First-principles data

crystal, space group, lab value, functional, remark, theoretical band gap [eV]
Na₄SiSe₄, P4̄2₁c, -, r²SCAN, -, 2.63
SiN₂H₂, I4̄2d, -, r²SCAN, -, 4.67
TiIBr2, Cmcm, -, r2SCAN+D4, -, 0.41
K2Po, Fm-3m, -, HSE, -, 2.36
MoCuCsSe₄, I4̄, -, HSEsol, -, 1.74
Zn₃LuCsSe₅, R3m, -, GW (G0W0 from r2SCAN), -, 3.03
ordered Sn₀.₁Ge₀.₉, I4̄, "Sn0.1Ge0.9 (alloy, Fd-3m): smallest direct gap 0.53 eV (film, 59 nm, 82 K, photovoltage spectroscopy)", HSE, -, 0.50
SrBaNH, R3m, -, r2SCANh, -, 2.56
Be₂RbCN₃, Cmcm, -, HSE, -, 2.44
cubic Rb2GeF6, Fm-3m, -, DD-r2SCANH with spin-orbit coupling, -, 13.09
ZnBaOS, Cmcm, "band gap 3.9 eV (powder, diffuse reflectance)", r2SCANh, -, 3.35
Ba₅SrO₁₀C₂, C2, -, GW (G0W0 from r2SCAN), -, 6.12
TaLuO₄, Cmcm, -, GGA-PBE, -, 4.39
LiSiN, P6₃mc, -, HSE, -, 0.97
HgSiO₂, P6/mmm, -, HSE, -, 0.00
tetragonal double perovskite TaHoBa₂O₆, -, -, HSE, 4f levels left out, 5.20
SiAs₂S₄, P4̄2₁m, -, r2SCAN+rVV10, -, 2.18
Be₂SiO₄, I4̄, "Be2SiO4 (R-3): band gap 8.5 eV (single crystal, 300 K, estimate from VUV reflection and luminescence excitation spectra)", GGA-PBE, -, 5.86
Be₂CuBS₄, Pmn2₁, -, r²SCAN, -, 2.81
(C4H4N2)(C2Br4), P21/c, -, r2SCAN+rVV10, -, 2.99
Sc(CN2)Br, Pmma, -, HSE, -, 2.65
Mg₂BaN₂, P3̄m1, -, r2SCANh, -, 1.94
BaK₂O₂, P3̄m1, -, r2SCAN+rVV10, -, 2.77
HfSe₂S, Pnma, -, HSE, -, 1.11